Calculated properties

## AgSb₂Sn in Cmmm
HISS results
remark: doubtful
density of states within about 0.2 eV of the Fermi energy: 0.377 states/eV per atom

## AlGeMo in P3₂12
PBEsol+DMFT results
largest lasting magnetic moment of any d shell in the paramagnetic regime: 0.157 μ_B
highest instantaneous on-site magnetic moment of the d electrons: 1.751 μ_B
quasiparticle mass enhancement: 1.125

## BeCuGaSe3 in Cm
mBEEF results
atomic volume: 20.3 Å³ per atom

## CNbSiTi in P6̄m2
PET-OMat-S (machine-learned potential) results
remark: without LO-TO splitting
highest-frequency Γ mode without LO–TO splitting: 623 cm^-1

## BaNbO₃ in Cmmm, lattice parameters set to SrNbO₃ values
r²SCAN results
electron-phonon resistivity at 300 K: 7.8 μΩ·cm

## BiF₅OTl₂ in I4mm
r²SCAN results
remark: doubtful: two programs disagree under PBEsol
conduction-band effective mass: 2.91 m0

## Ag₂SbTe in P6̄m2
GGA-PBEsol results
theoretical E_gap: 0.00 eV

## Ni₂Sb₂Sr in P3̄m1
GGA-PBEsol results
remark: without LO-TO splitting
highest-frequency Γ mode without LO–TO splitting: 231 cm^-1

## Ni2AgSn in P63/mmc
LDA results
atomic volume: 14.4 Å³ per atom

## Na3AgI3Br in Pm-3m
LDA results
orientationally averaged electronic relative permittivity ε_r,∞: 4.521
long-wavelength refractive index n_∞ averaged over polarisation directions: 2.126
n_e − n_o: 0.000

## SrCaO2 in P4/mmm
WC results
atomic volume: 15.4 Å³ per atom

## Mg2SnSiN4 in I-42m
r2SCAN+D3(BJ) results
atomic volume: 11.9 Å³ per atom

## shcherbinaite (O₅V₂), under uniaxial strain of +4.5% in the [010] direction
GGA-PBEsol results
theoretical lowest direct bandgap: 2.072 eV
expt.: unstrained O5V2 (Pmmn): smallest direct gap 2.3 eV (powder, diffuse reflectance)

## Br₂Fe₂OS₂Sr₂ in I4/mmm
GGA-PBEsol results
atomic volume: 19.4 Å³ per atom

## AgCuZr₂ in P4mm
r²SCAN results
atomic volume: 18.7 Å³ per atom

## Au₄Cs₃K in Pm3̄m
mBJ results
hole effective mass (harmonic mean over directions): 0.690 m0

## Mg2GeSiP4 in I-4, on the lattice of Mg2SnSiP4
MACE-MPA-0 (machine-learned potential) results
lowest zone-centre optic mode frequency (negative when imaginary): 125.0 cm^-1

## Mo₃S₁₂W in P1
GGA-PBEsol results
atomic volume: 24.4 Å³ per atom

## RuTa in Pnma
r²SCAN results
atomic volume: 16.0 Å³ per atom
expt.: RuTa (P4/mmm): volume 15.79 Å³/atom (diffraction)

## Ag₂CdGeSe₂Te₂ in Fmm2
GGA-PBEsol results
atomic volume: 28.4 Å³ per atom

## HfPdCu4 in F-43m
HSE results
density of states within about 0.2 eV of the Fermi energy: 0.364 states/eV per atom

## AgCNS in Pnnm, +1.5% biaxial strain in the (001) plane, other dimensions held
DD-RSH-CAM results
theoretical lowest direct bandgap: 4.972 eV

## wurtzite CdO in P6₃mc, input geometry: Cmc2_1, No. 36
HSE12s results
theoretical E_gap: 1.40 eV
expt.: CdO (Fm-3m): optical gap 2.5 eV

## delafossite AgAlO₂ in R3̄m, +1.5% shear, axes [0001] and [112̄0]
r2SCAN+D4 results
theoretical lowest direct bandgap: 3.369 eV

## Pd₂Si₂Y in I4/mmm
PET-OMAD-S (machine-learned potential) results
formation energy from the elements: -1.02 eV/atom

## TiIrCuGa in F-43m
r²SCAN results
density of states within about 0.2 eV of the Fermi energy: 0.775 states/eV per atom
mean Fermi velocity ⟨v_F⟩: 3.073 10⁵ m/s
polarization-averaged intraband plasma energy: 4.018 eV
ρ_0λ averaged over transport directions: 10.59 10⁻¹⁶ Ω m²

## hexagonal La₂O₃, uniaxial strain ∥ [112̄0]: +3%, transverse dimensions constant
MS1 results
strain energy: 8.400 meV per atom
stress along the uniaxial loading direction (positive for tension): 5.618 GPa

## CS₃Sc₄ in Cmmm
r²SCAN results
formation energy from the elements: -1.91 eV/atom

## thortveitite (Sc2Si2O7) in C2/m, +2.4% biaxial strain in the (001) plane
GGA-PBEsol results
ε(0): 11.1

## C₂Ge₅Pb in Pmm2
GGA-PBEsol results
formation energy from the elements: 0.55 eV/atom

## HfNbCSn in P63mc
MS2 results
remark: doubtful: it includes the strain energy of another functional's geometry
formation energy from the elements: -0.67 eV/atom

## CoNbSi in F4̄3m
r²SCAN results
unit-cell edge length a: 5.595 Å
theoretical density: 6.822 g/cm^3
average nearest-neighbor distance: 2.423 Å
shortest Si–neighbor distance in the first coordination shell: 2.423 Å
distance from Si to its farthest first-shell neighbor: 2.423 Å